We ran DFT (PBE) on orthorhombic K2Au4CdS4 in Ibam (ε_biax = +1.5% in the (010) plane) and found that its longest distance from S to its first shell of neighbours is 2.329 Å.
We ran DFT (PBEsol) on tetragonal ordered Zr0.25Ti0.75O2 in P-4m2 and found that its density is 4.174 g/cm³, its mean distance to the nearest neighbour is 1.962 Å, its lattice constant a is 3.828 Å, its lattice constant c is 9.849 Å and its mean distance from the Zr site to its 6 nearest neighbours is 2.069 Å.
When hcp aluminum is calculated with DFT (PBEsol) (remark: doubtful), the mean Fermi velocity is 14.73 10⁵ m/s.
When trigonal In2GaSeS3 in P3m1 (at a pressure of 1.5 GPa) is calculated with PBE+D3, the density of states within about 0.2 eV of the Fermi level is 0.433 states/eV per atom.
We ran DFT (r2SCAN) on hexagonal MgMn6Sn6 in P6/mmm ((10-11)-layered antiferromagnetic order) (remark: doubtful: it includes the strain energy of another functional's geometry) and found that its energy relative to the ferromagnetic start is 24.26 meV per Mn atom.
We ran DFT (PBE) on tetragonal Pb2ZrSnO6 in P4mm (keeping the Pb2ZrTiO6 lattice) and found that its calculated smallest direct gap is 2.778 eV.
When cubic MgHgBi in F-43m is calculated with PBEsol+SOC (remark: without LO-TO splitting), the top optical phonon is 132 cm-1.
We ran optB88-vdW on rhombohedral ordered Ge0.5Si0.5C in R3m (ε_biax = +1% in the (11-20) plane) and found that its energy relative to the unstrained cell is 3.339 meV/atom and its mean in-plane stress, positive in tension is 4.637 GPa.
We ran DFT (PBEsol) on trigonal ordered Ge0.25Si0.75C in P3m1 (keeping the SnSi3C4 lattice) and found that its calculated band gap is 1.88 eV.
When tetragonal Li5InP in P4/mmm is calculated with DFT (PBEsol), the density of states within about 0.2 eV of the Fermi level is 0.443 states/eV per atom.
We ran PET-MAD-S 1.6+D3(BJ) (machine-learned potential) on Cd2Zn2S3Se in Pmm2 and found that its lowest optical phonon at the zone centre (negative if imaginary) is 38.43 cm⁻¹.
When trigonal ordered Sc0.5Al0.5N in P3m1 (keeping the InAlN2 lattice) is calculated with DFT-LDA, the hole mass (harmonic mean over directions) is 2.645 m_e.
When LiMg6MnO8 in P4/mmm (+1% biaxial strain in the (100) plane) is calculated with DFT (PBEsol), the volume is 9.4 Å³/atom.
We ran PBE+D3(BJ) on TiPtS2Se2 in P2/m and found that its shear modulus (Hill average) is 23.79 GPa, its Young's modulus (Hill average) is 59.96 GPa and its Poisson's ratio (Hill average) is 0.260.
In the lab, PbI2 (P-3m1) shows a band gap of 2.6 eV (300 K). When orthorhombic PbI2 (lead diiodide) in Cmce is calculated with GW (G0W0 from PBE), the calculated smallest direct gap is 3.147 eV.
When rhombohedral InGaPAs in R3m ((0001) in-plane biaxial strain of +1.5%, no out-of-plane cell relaxation) is calculated with WC (remark: doubtful: so small a gap may close between the k-points), the calculated band gap is 0.02 eV.
When γ-zirconium monohydride is calculated with SCAN, the density of states within about 0.2 eV of the Fermi level is 0.473 states/eV per atom and the mean Fermi velocity is 3.951 10⁵ m/s.
When rhombohedral SrSnHfZrO6 in R3m is calculated with HSE06@PBE, the calculated smallest direct gap is 4.830 eV.
When monoclinic Pb3SeO6 in P21/m is calculated with rev-vdW-DF2 (remark: doubtful), the hole mass (harmonic mean over directions) is 3.051 m_e.
Experimentally, unstrained PtGe2 (Pnnm) has a volume of 17.39 Å³/atom (diffraction). When orthorhombic PtGe2 (platinum digermanide) in Pnnm (ε_biax = +1% in the (001) plane) is calculated with PET-MAD-S 1.6 (machine-learned potential), the volume is 17.9 Å³/atom.
As measured, unstrained RbBSe3 (P21/c) has a volume of 26.77 Å³/atom (diffraction). When monoclinic RbBSe3 in P21/c (ε_biax = +0.8% in the (100) plane) is calculated with DFT (PBE), the volume is 29.6 Å³/atom.
We ran WC on monoclinic Zr5C2N3 in C2/m and found that its density of states within about 0.2 eV of the Fermi level is 0.255 states/eV per atom.
When orthorhombic YBi2 in Cmce is calculated with MACE-MPA-0 (machine-learned potential), the volume is 30.7 Å³/atom.
When monoclinic KInP2S7 in C2 is calculated with HSE06@PBE, the calculated smallest direct gap is 3.140 eV.
When orthorhombic ZrGeO4 (zirconium germanate) in Cmmm (at a pressure of 3 GPa) is calculated with HSE06@PBE, the calculated band gap is 3.30 eV.
We ran DFT (PBEsol) on trigonal ordered Hg0.25Zn0.75S in P3m1 (ε_biax = +1.5% in the (0001) plane) and found that its calculated band gap is 0.69 eV.
When tetragonal Cu2InGaSe4 in I-4 (ε_biax = -1% in the (001) plane) is calculated with DFT-LDA, the energy relative to the unstrained cell is 1.066 meV/atom and the mean in-plane stress, positive in tension is -0.771 GPa.
We ran DFT (PBE) on tetragonal Ti2Ag in I4/mmm (remark: doubtful: the average over energy may be far from the value at the Fermi level itself, and can even change the other way) and found that its density of states within about 0.2 eV of the Fermi level is 0.776 states/eV per atom.
When orthorhombic TiSi3O8 in Cmmm is calculated with DFT (PBEsol) (remark: without LO-TO splitting), the top optical phonon is 897 cm-1.
We ran DFT (PBEsol) on CdSbAlS4 in I-4 (at 4.5 GPa) and found that its change in volume is -12.05 %.
When tetragonal BaPbHf2O6 in P4/mmm (+5.4% shear deformation between [100] and [001]) is calculated with DFT (PBEsol) (remark: doubtful), the hole mass (harmonic mean over directions) is 1.478 m_e.
When a freestanding sheet of BaPbSn2F8 (biaxial strain ε∥ = -1.5%) is calculated with DFT (PBE), the energy relative to the unstrained cell is 3.057 meV/atom and the mean in-plane stress, positive in tension is -0.925 N/m.